Simulation summary

## PtZrSnSe6 in P-31c
HSE06 results
computed VBM–CBM gap: 1.1 eV

## Al3B3As4Sb2 in P3m1
WC results
computed VBM–CBM gap: 0.0 eV

## C12H12Cl4AuN2 in P-1, at 2 GPa
rVV10 results
computed VBM–CBM gap: 0.0 eV

## CsCl-type SrTe in Pm-3m
HSE06 results
computed VBM–CBM gap: 1.1 eV
expt.: SrTe (Fm-3m): smallest direct gap = 3.6 eV (optical spectroscopy)

## Ir3 Pd1 in Pmmn
HSEsol results
computed VBM–CBM gap: 0.0 eV

## SnGeSi7C3 in Cm, -1.5% biaxial strain in the (001) plane
MGGAC results
computed VBM–CBM gap: 0.0 eV

## Mg1 Pb2 Sn2 Te5 in R3m
HSE06 results
computed VBM–CBM gap: 0.7 eV

## Bi1 I1 Se1 in P2_1/m
optPBE-vdW results
computed VBM–CBM gap: 1.3 eV
expt.: Bi1 I1 Se1 (Pnma): band gap = 1.31 eV (single crystal, optical measurement)

## ordered Hf0.5Ti0.5Te2 in P2/m
HSE06+D3(BJ) results
computed VBM–CBM gap: 0.0 eV

## Cu1 La3 S7 Zr1 in P6_3, under biaxial strain of -1.2% in the (10-10) plane
HISS results
computed VBM–CBM gap: 3.2 eV

## Cr1 Nb11 in Cmmm
HSE12s results
computed VBM–CBM gap: 0.0 eV

## rutile SnO2 in P4_2/mnm
HSE06 results
computed VBM–CBM gap: 2.9 eV
expt.: band gap = 3.7 eV (n-type)

## Hf1 Se10 Sn4 in P-3m1
rev-vdW-DF2 results
computed VBM–CBM gap: 0.4 eV

## Co3 Fe1 Si2 in C2/m, at a pressure of 7.5 GPa
HSE06 results
remark: doubtful
computed VBM–CBM gap: 0.0 eV

## Hf2 S1 Se5 V1 in Cm
HSE06+D3(BJ) results
computed VBM–CBM gap: 0.0 eV

## Cl4 O2 Pu1 Rb2 in C2/m
mBEEF results
computed VBM–CBM gap: 1.3 eV

## Pb2 Se1 Sn2 Te3 in Cmmm
TASK results
computed VBM–CBM gap: 0.4 eV

## Ag1 Sb1 Tl2 in Amm2, at a pressure of 0.5 GPa
HSE06 results
computed VBM–CBM gap: 0.0 eV

## brownmillerite-type Ca2Al2O5
PBEsol results
computed VBM–CBM gap: 3.6 eV

## C12H18As2O5 in P1, at a pressure of 1.5 GPa
LDA results
computed VBM–CBM gap: 0.7 eV

## Ca2Ir3Sn in R-3m
HSE06 results
computed VBM–CBM gap: 0.0 eV

## Al2 Ni1 Rh1 in Fm-3m
PBEsol+SOC results
computed VBM–CBM gap: 0.0 eV

## Ag2ZnSiO4 in Pc
HSE06 results
computed VBM–CBM gap: 2.2 eV

## In3Al2BSb6 in P3m1
HSEsol results
computed VBM–CBM gap: 0.0 eV